Calculated properties

Y4ZrIr2 [#15]; r2SCAN; bulk modulus 75 GPa
YOF [#15], start: r²SCAN; GW (G₀W₀@r2SCAN); theoretical band gap 7.54 eV; vs measured: YOF (R-3m): band gap = 7.2 eV (powder)
KCuAlO3 [#51]; r2SCAN+U; largest atomic moment 0.68 μB; magnetisation 0.00 T; lead of parallel spins over the best other order -6 meV per magnetic atom
La3AcSn4O14 [#166], temperature: 300; Boltzmann equation in PET-MAD, on a structure that the potential relaxed and DFT didn't; share of the lattice thermal conductivity that is tunnelling between modes at 300 K by the Boltzmann equation in a learned potential 11.00 %; share of the heat-carrying phonons' scattering that is by four-phonon collisions at 300 K by the Boltzmann equation in a learned potential 9.0 %; free path beyond which half of the heat is carried at 300 K by the Boltzmann equation in a learned potential 37.1 nm; lattice thermal conductivity along a at 300 K by the Boltzmann equation in a learned potential 4.07 W/(m K); lattice thermal conductivity along b at 300 K by the Boltzmann equation in a learned potential 4.07 W/(m K); lattice thermal conductivity along c at 300 K by the Boltzmann equation in a learned potential 4.94 W/(m K)
Mg5SiSb2 [R-3m]; r2SCAN+rVV10; shear modulus 29 GPa; Young's modulus 74 GPa
PtAu3 [#166]; r2SCAN; net magnetic moment 0.00 μB/atom
ZnBeTe2 [#115]; r2SCAN+rVV10; net magnetic moment 0.00 μB/atom
CaBi2O6 [#162]; perturbation theory (r2SCAN); electronic permittivity, as AMSET was given it 4.3